Simulation summary

- In2CO in P3m1, no. 156: GGA-PBE density of states within about 0.2 eV of the Fermi energy 0.201 states/eV per atom, GH 32.49 GPa, Young's modulus (Voigt–Reuss–Hill average) 87.59 GPa, elastic modulus C11 149.8 GPa, elastic modulus C12 96.87 GPa, elastic modulus C13 66.62 GPa
- AlGa3N2P2 in P3m1, under +2.4% of biaxial strain in the (0001) plane: GGA-PBE density of states within about 0.4 eV of the Fermi energy 0.068 states/eV per atom
- CdHgZnS3 in P3m1, no. 156: MACE-MPA-0 (machine-learned potential) (remark: without LO-TO splitting) ω_max(Γ) 301 cm-1
- Cd9Zn2HgS12 in Cm, no. 8: PET-OMat-S (machine-learned potential) formation energy per atom -0.62 eV/atom
- K2BiSbO6 in R3, no. 146: PBEsol+D3 (remark: doubtful) directional harmonic mean hole mass ⟨1/mh*⟩⁻¹ 4.463 m0
- zinc-blende InP in F-43m, (110) surface, 10.5 Å film: r²SCAN electron affinity 4.04 eV; vs experiment: electron affinity 4.4 eV ((110) face, derived from the photoelectric threshold)
- ordered BiSbTe0.25Se2.75 in Pm, no. 6: PBE+D3(BJ) average distance between Te and its 3 nearest neighbours 2.979 angstrom, average distance between Se and its 3 nearest neighbours 2.902 angstrom
- Fe2CoNi2 in I4/mmm: GGA-PBEsol density of states within about 0.4 eV of the Fermi energy 1.179 states/eV per atom, spin polarisation of the electronic states near the Fermi level -26.20 %, largest on-site spin moment 2.425 μ_B